DFT results

ordered Mo₀.₂₅W₀.₇₅ (space group Fm3̄m, #225) by MACE-MPA-0 (machine-learned potential) => V/N 16 A^3/atom
PdMnGe (space group P6̄2m, #189), spins alternating (0001) planes by PBE => V/N 15 A^3/atom [lab value: PdMnGe (P-62m): volume = 15.17 Å³/atom (diffraction)]
PdCo₂RuSi₈ (space group Pmmm, #47), at 8 GPa by PET-OMat-S (machine-learned potential) => V/N 14 A^3/atom
SnSiGe2 (space group R3m), +2% biaxial strain in the (0001) plane by PET-OMAD-S (machine-learned potential) => V/N 25 A^3/atom
Ti2Zr3O10 (space group R-3m), at 2 GPa by MACE-MPA-0 (machine-learned potential) => V/N 11 A^3/atom
NiMnP (space group P6̄2m, #189), +1.5% biaxial strain in the (0001) plane by SevenNet-l3i5 (machine-learned potential) => V/N 12 A^3/atom
Zr₂Ag (space group I4/mmm, #139) by PET-OMat-S (machine-learned potential) => V/N 22 A^3/atom [lab value: volume = 21.08 Å³/atom (diffraction)]
LuScLa₂O₆ (space group Pm, #6) by PBE => V/N 15 A^3/atom
HfZr3O8 (space group C222) by LDA => V/N 14 A^3/atom
GeScInSe4 (space group I-4m2), +3% biaxial strain in the (001) plane by PET-MAD-S 1.6 (machine-learned potential) => V/N 25 A^3/atom
GeSi₃C₃Sn (space group Cm, #8), +0.75% biaxial strain in the (001) plane by PET-OMAD-S (machine-learned potential) => V/N 14 A^3/atom
Ta₂LiKO₆ (space group R3, #146), +3% uniaxial strain along [0001] by PBEsol => V/N 13 A^3/atom